Compound	Space group	Case	Method	Remark	Result	measured
tetragonal Ca5OS4	I4/mmm	-	SCAN	doubtful: it includes the strain energy of another functional's geometry	formation energy -2.51 eV per atom	-
K2MnSe2O7	P-421m	-	PBE+U	-	volume 18.8 Å³ per atom	-
rhombohedral BaSrHfZrO6	R-3m	under uniaxial strain of -1% in the [1-100] direction	GGA-PBEsol	-	volume 14.2 Å³ per atom	-
hexagonal MoPt	P-6m2	under biaxial strain of -2% in the (0001) plane	LDA	-	DOS near E_F (about ±0.2 eV) 0.752 states/eV per atom; ⟨v_F⟩ 5.850 10⁵ m/s	-
monoclinic Rb2Mn6O13	C2/m	-	r²SCAN	-	net spin moment 0.86 Bohr magnetons per atom	-
monoclinic AuCu3Ge4	P2/m	under uniaxial strain of +3% in the [100] direction	PET-OMat-S (machine-learned potential)	-	E(ε) − E(0) 4.882 meV/atom; σ (uniaxial, tension positive) 2.975 GPa	-
alpha-LiAlO2	R-3m	under biaxial strain of -0.75% in the (0001) plane	rigid-ion Morse (force field)	-	E(ε) − E(0) 1.487 meV/atom; average in-plane normal stress (+ tensile, − compressive) -4.051 GPa	-
tetragonal VTaO4	P-4m2	lattice parameters set to LuTaO4 values	GGA-PBE	-	largest atomic spin magnetic moment 1.538 μB	-
B20 RuSi	-	-	GGA-PBEsol	doubtful: it includes the strain energy of another functional's geometry	formation energy -0.70 eV per atom	RuSi (phase not stated): formation enthalpy -15.9 kcal/mol (298 K)
orthorhombic Pb2HfTiO6	Pmm2	under biaxial strain of +0.8% in the (001) plane	GGA-PBEsol	-	volume 13.5 Å³ per atom	-
orthorhombic Na2Si2O5	Ccc2	(001) plane strained biaxially by +1%, remaining dimensions unchanged	HSE06@PBE	-	calculated minimum direct band gap 6.298 eV	-
orthorhombic SnF2Br2	Cmmm	under biaxial strain of +1.2% in the (010) plane	r2SCAN+D3(BJ)	-	electron effective mass 0.43 m0	-
monoclinic TaW3Ag	Cm	under uniaxial strain of -1% in the [001] direction	GGA-PBE	doubtful: the average over energy may be far from the value at the Fermi level itself, and can even change the other way	DOS near E_F (about ±0.2 eV) 0.648 states/eV per atom	-
4H-ZnS	P63mc	under biaxial strain of +1.5% in the (0001) plane	r2SCANh	-	calculated minimum direct band gap 3.390 eV	unstrained ZnS (4H, P63mc): band gap 3.85 eV
trigonal Ba3Nb2VO9	P-3m1	-	PBE+U	-	net spin moment 0.20 Bohr magnetons per atom	-
orthorhombic In4As3Sb	Amm2	-	GGA-PBEsol	doubtful	G_VRH 23.88 GPa; Young's modulus (Voigt–Reuss–Hill average) 62.05 GPa; Poisson's ratio (Hill) 0.299; empirically estimated Vickers hardness 3.606 GPa; aggregate compressional wave velocity V_P 3.853 km/s; transverse sound velocity v_t of the polycrystalline aggregate 2.064 km/s	-
NaLaTi2O6	P4/mmm	-	GGA-PBE	doubtful	hole conductivity effective mass (directional harmonic mean) 1.220 m0	-
β-NiZn	Pm-3m	lattice parameters set to NiMn values	GGA-PBEsol	-	net spin moment 0.00 Bohr magnetons per atom	-
HfVSe4	Cmmm	-	HSEsol	-	calculated band gap E_g 0.00 eV	-
orthorhombic TaVO5	Cmcm	-	vdW-DF-cx	doubtful	electron effective mass 0.52 m0	-
trigonal WMoSe2Te2	P3m1	under biaxial strain of -1.5% in the (0001) plane	rev-vdW-DF2	-	calculated band gap E_g 0.56 eV	-
orthorhombic Nb2V2CN3	Imm2	+3% strain along the [001] axis, no transverse cell relaxation	PET-MAD-S 1.6 (machine-learned potential)	-	E(ε) − E(0) 14.58 meV/atom; σ (uniaxial, tension positive) 15.41 GPa	-
trigonal In3AlGa2N6	P31m	under uniaxial strain of +3% in the [0001] direction	GGA-PBEsol	-	lattice parameter a 5.740 Å; c 5.646 Å; D_calc 6.132 g/cm³; mean NN distance 1.984 Å; shortest Ga–X distance (X in the first shell) 1.949 Å; largest Ga–ligand distance in the first coordination shell 2.033 Å	-
tetragonal AgCuAl6	P4/mmm	under biaxial strain of -0.8% in the (001) plane	GGA-PBE	-	DOS near E_F (about ±0.2 eV) 0.340 states/eV per atom	-
cubic perovskite TlMnF3	-	+2.25% strain along the [001] axis, no transverse cell relaxation	r2SCANh	-	largest atomic spin magnetic moment 4.616 μB	unstrained TlMnF3 (cubic perovskite, Pm-3m): ordered moment 4.9 μB (for Mn, 4.2 K, neutron diffraction)
CuGaO2	Cmc21	at 5 GPa	GGA-PBEsol	-	volume 11.0 Å³ per atom	CuGaO2 (R-3m) at ambient pressure: volume 11.32 Å³/atom (diffraction)
monoclinic Ni2PAsS2	P21	under biaxial strain of -2% in the (001) plane	GGA-PBE	-	volume 14.5 Å³ per atom	-
rhombohedral Zn2SnHfO6	R3	-	MACE-MPA-0 (machine-learned potential)	-	bulk modulus B 131 GPa	-
ZrPtSe4	P2/m	+3.38% shear strain between [001] and [010]	PBE+D3(BJ)	-	E(ε) − E(0) 2.242 meV/atom; shear stress component 0.969 GPa	-
hexagonal MnHg3OF6	P63mc	-	PBE+U	-	largest atomic spin magnetic moment 4.640 μB	-
monoclinic Ag3Cu3Sn2	Pm	under biaxial strain of +3% in the (001) plane	revPBE	-	DOS near E_F (about ±0.2 eV) 0.306 states/eV per atom; average in-plane normal stress (+ tensile, − compressive) 3.667 GPa	-
cubic Cs2YAgF6	Fm-3m	under biaxial strain of +3% in the (110) plane	WC	doubtful	hole conductivity effective mass (directional harmonic mean) 2.198 m0	-